DFT results

Crystal & Space group & Case & Functional & Remark & Theoretical band-gap energy [eV] & experimental value \\
\hline
Sn₂GeSiN₄ & No. 4 & cell parameters taken from Zn₂GeSiN₄ & PBE+D3(BJ) & doubtful: the gap is so narrow that the bands may be crossed or inverted & 0.11 & - \\
MnNiAl₂ intermetallic & No. 123 & - & rVV10 & - & 0.00 & - \\
BaPbO₃ (barium lead oxide) & No. 74 & starting from the Imma phase & PBEsol & - & 0.27 & - \\
Rb2WCl6 & Fm-3m & - & rSCAN & - & 0.00 & - \\
Cu2TeSe & P-6m2 & -2% biaxial strain in the (0001) plane & PBE & - & 0.00 & - \\
GeSSe & No. 156 & (0001) in-plane biaxial strain of -2.4% & r2SCAN & - & 0.00 & - \\
Co₃NiFe₈ intermetallic & No. 221 & - & SCAN & - & 0.00 & - \\
HfTi₂GeO₈ & No. 6 & - & PBE+U & - & 3.44 & - \\
In₂B₂AlP₅ & No. 8 & - & HSE06@PBE & doubtful: the step to a band edge, which was taken from another method's bands, may not hold here & 0.95 & - \\
In₅P₂As₃ & No. 160 & - & HSE03 & - & 0.60 & In5P2As3 (alloy, F-43m): band gap 0.79 eV (film, 77 K, photoluminescence) \\
wurtzite zinc monoselenide & - & - & PBE0@PBE & - & 2.88 & band gap 2.8 eV (wurtzite, 300 K, direct) \\
Ga₂NAs & No. 216 & - & WC & - & 0.00 & - \\